{"formula": "trigonal Sn3Ge2Si", "sg": "P3m1", "case": "biaxial ε∥ = +1.5%, (0001) plane", "xc": "DFT (r2SCAN)", "cell volume per atom [Å³/atom]": 29.0}
{"formula": "beta′-AgZn", "sg": "Pm-3m", "xc": "DFT-PBEsol", "cell volume per atom [Å³/atom]": 15.1, "observed": "volume = 15.72 Å³/atom (diffraction)"}
{"formula": "monoclinic Sr2Ni6Sn", "sg": "C2/m", "xc": "hybrid DFT (HSE06)", "cell volume per atom [Å³/atom]": 16.8}
{"formula": "tetragonal CaCuZn2Se4", "sg": "I-42m", "xc": "DFT (r2SCAN)", "cell volume per atom [Å³/atom]": 24.9}
{"formula": "ZrTiTe4", "sg": "P2/m", "case": "+2.4% biaxial strain in the (100) plane", "xc": "rev-vdW-DF2", "cell volume per atom [Å³/atom]": 29.1}
{"formula": "NaLiZnO2", "sg": "P3m1", "case": "-2.4% uniaxial strain along [0001]", "xc": "DFT (r2SCAN)", "cell volume per atom [Å³/atom]": 10.6}
{"formula": "trigonal Mg7Bi2", "sg": "P-31m", "xc": "DFT (r2SCAN)", "cell volume per atom [Å³/atom]": 24.6}
{"formula": "orthorhombic AuIn2", "sg": "Pnma", "case": "biaxial ε∥ = -1%, (010) plane", "xc": "DFT (r2SCAN)", "cell volume per atom [Å³/atom]": 22.4, "observed": "unstrained AuIn2 (Fm-3m): volume = 22.91 Å³/atom (diffraction)"}
{"formula": "monoclinic Y2CBrCl", "sg": "Cm", "case": "ordered Cm structure", "xc": "rev-vdW-DF2", "cell volume per atom [Å³/atom]": 22.7}
{"formula": "trigonal InAl5SbAs5", "sg": "P3m1", "case": "at a pressure of 4 GPa", "xc": "PET-OMAD-S (machine-learned potential)", "cell volume per atom [Å³/atom]": 23.3}
{"formula": "tetragonal RbLiSe", "sg": "P4/nmm", "case": "uniaxial [100] strain of -2.4%", "xc": "r2SCAN+D3(BJ)", "cell volume per atom [Å³/atom]": 25.6}
{"formula": "tetragonal Hf3Ru2Ni", "sg": "I4/mmm", "case": "ordering with I4/mmm symmetry, 56% of pairs unlike", "xc": "DFT (r2SCAN)", "cell volume per atom [Å³/atom]": 16.6}